Calculated properties

Crystal  Symmetry  Functional  Remark  Enthalpy of formation [eV/atom]  experimental value
monoclinic ordered YSn0.75Si1.25  C2  PET-OMAD-S (machine-learned potential)  -  -0.48  -
Ru2Rh2Co3  R3m  r2SCAN  -  0.09  -
rhombohedral Co3Ni2  R-3m  PBEsol  -  0.00  -
hexagonal Ca2PdAl3  P63/mmc  vdW-DF3-opt2  doubtful: it includes the strain energy of another functional's geometry  -0.60  -
orthorhombic Ti3VIn2  Amm2  PBEsol  -  -0.10  -
monoclinic V3Co7  C2/m  MACE-MPA-0 (machine-learned potential)  -  -0.14  -
orthorhombic Au4CuGa  Cmmm  r2SCAN  -  -0.08  -
rhombohedral Y8GaSe4S3  R-3m  HSE06  -  -1.95  -
monoclinic ordered SrMo1.5W0.5S6  C2  PBEsol  -  -0.84  -
tetragonal LuFeNO  P4/mmm  vdW-DF  doubtful: it includes the strain energy of another functional's geometry  -1.59  -
trigonal LuCuZnAs2  P3m1  WC  doubtful: it includes the strain energy of another functional's geometry  -0.61  -
monoclinic La8AgSn2  C2/m  r2SCAN  -  -0.42  -
rhombohedral InGa2B2Sb5  R3m  optPBE-vdW  doubtful: it includes the strain energy of another functional's geometry  0.28  -
hexagonal Ca2Pb3As3O12Br  P63/m  r2SCAN  -  -1.90  -
hexagonal Y3AuZn2Al3  P-62m  BEEF-vdW  -  -0.56  -
orthorhombic ordered Li2BaAs0.5P1.5  Amm2  r2SCAN  -  -0.98  -
tetragonal V4N5  I4/m  PET-MAD-S 1.6 (machine-learned potential)  -  -1.16  -
monoclinic ordered Mg0.5Zn0.25Hg0.25Se  Cm  MACE-MPA-0 (machine-learned potential)  -  -0.85  -
monoclinic ordered LaCuAl1.5Ga1.5  C2  SG4  -  -0.57  -
orthorhombic Pt2Al  Pnma  r2SCAN  -  -0.90  Pt2Al (Pmma): formation enthalpy -264 kJ/mol (quoted from the de Boer 1988 and Pretorius 1991 compilations)
hexagonal Mg3YCu3  P63/m  r2SCAN+SOC  -  -0.12  -
Zr3Hf3Ge2P  P-62m  HSE06  doubtful: it includes the strain energy of another functional's geometry  -0.97  -
orthorhombic Ca3Ag6SnSi5  Fmm2  PET-MAD-S 1.6 (machine-learned potential)  -  -0.28  -
trigonal Ta2Ti2Cu3  P3m1  PET-OMAD-S (machine-learned potential)  -  -0.05  -
SrCuTaS4  P21/m  r2SCAN  -  -1.30  -
RuCoNi  C2/m  LDA  doubtful: it includes the strain energy of another functional's geometry  0.18  -
orthorhombic RuCo2Ni2RhAl6  Pmm2  vdW-DF2  doubtful: it includes the strain energy of another functional's geometry  -0.65  -
orthorhombic Ta2NiPd3Au2  C222  BEEF-vdW  -  -0.21  -
rhombohedral Zr3O2  R-3c  r2SCAN  -  -2.30  -
orthorhombic Mg8AuAl2  Immm  PBEsol  -  -0.11  -
rhombohedral Ca2NH  R-3m  r2SCAN+rVV10  -  -0.99  -
monoclinic RbPt2Se2S  C2/m  r2SCAN  -  -0.78  -